Bi2RuTiO6 (R-3m, rhombohedral), at a pressure of 6 GPa by HSEsol => computed smallest direct gap 0.653 eV
beryllium selenide (P6_3/mmc, hexagonal), at a pressure of 2 GPa by GW (G0W0@r2SCAN) => computed smallest direct gap 3.487 eV; vs measured: BeSe (zincblende, F-43m) at ambient pressure: smallest direct gap 5.5 eV (direct gap at zone centre)
monoclinic ZrO2 (P21/c) by evGW@r2SCAN => computed smallest direct gap 5.917 eV; vs measured: smallest direct gap 5.3 eV (monoclinic, electron energy loss spectroscopy)
anticotunnite dilithium oxide, at a pressure of 4 GPa by DD-RSH-CAM => computed smallest direct gap 10.02 eV
C4I4S3 (P-1, triclinic) by DD-RSH-CAM => computed smallest direct gap 1.906 eV
Mg2Cd2ZnSe5 (Imm2, orthorhombic) by r2SCAN meta-GGA => computed smallest direct gap 1.903 eV
NaLiB2C2 (P-6m2, hexagonal) by HSE06@PBE => computed smallest direct gap 1.844 eV
TiSi3O8 (P2/m, monoclinic) by GW (G0W0@PBE) => computed smallest direct gap 3.320 eV
cadmium carbodiimide (P6_3/mmc, hexagonal) by TASK => computed smallest direct gap 3.269 eV
TaNb2AsO10 (Cm, monoclinic), at a pressure of 8 GPa by DFT (PBEsol) => computed smallest direct gap 2.767 eV
C6H8N2O2 (P2_1/c, monoclinic), biaxial ε_∥ = -1%, (010) plane by r2SCAN+D3(BJ) => computed smallest direct gap 2.468 eV
LuInCr2O8 (P-3m1, trigonal) by DSH => computed smallest direct gap 2.955 eV